DFT results

crystal & space group & case & theory & remark & result & lab value \\
\hline
MnFePd5Cd & P4/mmm & - & r²SCAN & - & heat of formation -0.30 eV atom⁻¹ & - \\
ReTe$_{2}$ & P-1 & - & HSE06+D3 & - & calculated band gap E$_{g}$ 0.38 eV & - \\
Zr2AlSi2 & Immm & (010) surface & r²SCAN & - & γ$_{surf}$ 1.47 J/m^2 & - \\
CuAu$_{8}$ & I4/mmm & - & r²SCAN & - & volume 16.9 A^3/atom & - \\
BaCuS3 & P21 & - & r2SCANh & - & volume 24.4 A^3/atom & - \\
Ti2GaN & P63/mmc & - & the RPA on formation and cohesion (on r2SCAN's orbitals) & from hcp Ti & E$_{f}$ (RPA) -1.22 eV atom⁻¹ & - \\
CuHgInTe3 & Cm & (010) surface & r2SCAN+rVV10 & - & γ$_{surf}$ 0.39 J/m^2 & - \\
Ag3F8 & P21/c & - & r²SCAN & - & shear modulus μ 12 GPa; Young's modulus 32 GPa & - \\
NiAs-type IrSb & - & - & GGA-PBEsol & - & volume 19.3 A^3/atom & - \\
BaPd5 & P6/mmm & (11-20) surface & r²SCAN & - & γ$_{surf}$ 1.26 J/m^2 & - \\
Cd$_{2}$TeSe & P-4m2 & - & the study of doping limits (r2SCAN+rVV10, against HSE06's band edges) & - & n-type pinning energy below the CBM -0.65 eV; p-type pinning energy relative to the VBM -0.18 eV; lower of the n-type and p-type doping limits -0.65 eV & - \\
Ta$_{3}$Al & Pm-3n & (1 1 1) face & r2SCAN+rVV10 & - & γ$_{surf}$ 2.57 J/m^2 & - \\
B1 PbSe & - & spin-restricted & r2SCAN+rVV10 & - & volume 28.9 A^3/atom & PbSe (Fm-3m): volume 28.67 Å³/atom (298 K, diffraction) \\
TaCuRb2Te4 & Fddd, No. 70 & - & r2SCAN+rVV10 & - & volume 36.2 A^3/atom & - \\
MoZn & Fd-3m & - & r²SCAN & - & volume 14.5 A^3/atom & - \\
rhombohedral perovskite LaGaO$_{3}$ & - & - & r²SCAN & - & calculated direct gap E$_{g}$^dir 4.58 eV & LaGaO3 (orthorhombic perovskite, Pnma): band gap 4.4 eV \\
KNbS$_{2}$ & P6$_{3}$/mmc & - & r2SCANh & - & calculated direct gap E$_{g}$^dir 1.75 eV; bandgap calculated with spin–orbit coupling (SOC) 1.40 eV; density ρ 4.07 g/cm^3; signed distance to the hull of all other phases (positive above) -5 meV per atom & - \\
Sc$_{2}$AlB$_{6}$ & P6/mmm & - & r²SCAN & - & magnetic moment 0.00 μB per atom & - \\
CaNi3 & R-3m & - & LDA & - & heat of formation -0.19 eV atom⁻¹ & - \\
SnH$_{3}$CPO$_{3}$ & P2$_{1}$/c & - & r2SCAN+rVV10 & - & density ρ 3.19 g/cm^3; signed distance to the hull of all other phases (positive above) -8 meV per atom; crystal binding energy relative to isolated atoms 4.58 eV atom⁻¹ & - \\
Zr$_{4}$InGe$_{7}$ & I-4m2 & - & r²SCAN & - & density ρ 7.32 g/cm^3; signed distance to the hull of all other phases (positive above) 21 meV per atom; crystal binding energy relative to isolated atoms 4.95 eV atom⁻¹; density of states at the Fermi level 0.23 per eV per atom & - \\
TbSbTe$_{3}$ & R3m & - & r2SCAN+rVV10 & - & bulk modulus K 31 GPa & - \\
BaFe$_{2}$As$_{2}$ & I4/mmm & (0 0 1) face & r²SCAN & - & ΔE_H* (r2SCAN) 0.34 eV; ΔE_N* (r2SCAN) 1.33 eV; difference in adsorption energies (H minus N) at the r²SCAN level -1.00 eV & - \\
Ni$_{2}$GaO$_{4}$ & Fd-3m & neutral missing O atom (v$_{O}$), under oxygen-rich conditions & r²SCAN & - & E$_{form}$ 3.06 eV & - \\
Nb$_{2}$NiAs & P2$_{1}$/m & - & r²SCAN & - & volume 15.4 A^3/atom & - \\
LaMnAl$_{11}$ & C2/m & - & r²SCAN & - & bulk modulus K 83 GPa & - \\
MnFeCo14 & Cmmm & (111) surface & r²SCAN & - & r²SCAN adsorption energy of H$_{2}$O -0.65 eV; r²SCAN adsorption energy of NH$_{3}$ -1.00 eV; r2SCAN adsorption energy difference (H$_{2}$O minus NH$_{3}$) 0.358 eV & - \\
Sc4TiN5 & I4/m & - & r²SCAN & - & density ρ 4.54 g/cm^3; signed distance to the hull of all other phases (positive above) 7 meV per atom; crystal binding energy relative to isolated atoms 6.60 eV atom⁻¹; density of states at the Fermi level 0.18 per eV per atom & - \\
YInS$_{3}$ & P2$_{1}$2$_{1}$2$_{1}$ & - & HSEsol & - & volume 21.4 A^3/atom & - \\
sulvanite-type Cu$_{3}$NbS$_{4}$ & - & (3 1 1) face & r²SCAN & may be polar & γ$_{surf}$ 0.65 J/m^2 & - \\
Ca$_{2}$HgZnS$_{4}$ & I-42m & (1 0 1) face & r²SCAN & - & γ$_{surf}$ 0.38 J/m^2 & - \\
Sr$_{2}$Rh$_{3}$Zn & R-3m & (10-11) face & r²SCAN & - & γ$_{surf}$ 1.02 J/m^2 & - \\